Calculated properties

Task: estimate the DFT-r2SCAN result for HfZr2Ag2N2 (R-3m).
Answer: volume 15.5 Å³ per atom

Task: estimate the DFT-r2SCAN result for SiC (Pnnm).
Answer: volume 10.5 Å³ per atom
As measured, SiC (R3m) has a volume of 10.34 Å³/atom (diffraction).

Task: estimate the DFT-r2SCAN result for Na2Lu4Si8PN17 (Cm).
Answer: volume 11.7 Å³ per atom

Task: estimate the r²SCAN+rVV10 result for Sr3TeS2 (C2/m).
Answer: volume 30.3 Å³ per atom

Q: What does DFT-PBEsol give for Pb3CuRu4O14 (R-3m)?
A: The volume is 11.9 Å³ per atom.

Q: What does DFT-r2SCAN give for Ba3Si4Se (Pnma)?
A: The volume is 31.8 Å³ per atom.

Q: What does r²SCAN+rVV10 give for Ba3NiScGeO4 (P4/nmm)?
A: The volume is 18.4 Å³ per atom.

Q: What does DFT-r2SCAN give for LiAu14Zn10In3 (R3)?
A: The volume is 16.8 Å³ per atom.

Task: estimate the rev-vdW-DF2 result for PtBr2F2 (Cmmm).
Answer: volume 19.2 Å³ per atom

Q: What does r²SCAN+rVV10 give for GdCu8Cd3Ge4AsTe4Se11 (Pm)?
A: The volume is 24.1 Å³ per atom.

Task: estimate the DFT-r2SCAN result for Rb3Bi7O9Te3 (P6_3).
Answer: volume 29.5 Å³ per atom

Task: estimate the r²SCAN+U result for Rb5LiPu6Cl36 (R3).
Answer: volume 33.7 Å³ per atom

Q: What does r²SCAN+rVV10 give for Na2Sr7O8 (R-3m)?
A: The volume is 16.4 Å³ per atom.

Q: What does DFT-r2SCAN give for Hf5TiO12 (P1)?
A: The volume is 12.4 Å³ per atom.

Task: estimate the DFT-r2SCAN result for LiAlSi2O6 (C2/c).
Answer: volume 9.7 Å³ per atom
In experiments on LiAlSi2O6 (C2/c), the volume is 9.76 Å³/atom (298 K, diffraction).

Q: What does r²SCAN+rVV10 give for Mg2SbI (I-42d)?
A: The volume is 35.5 Å³ per atom.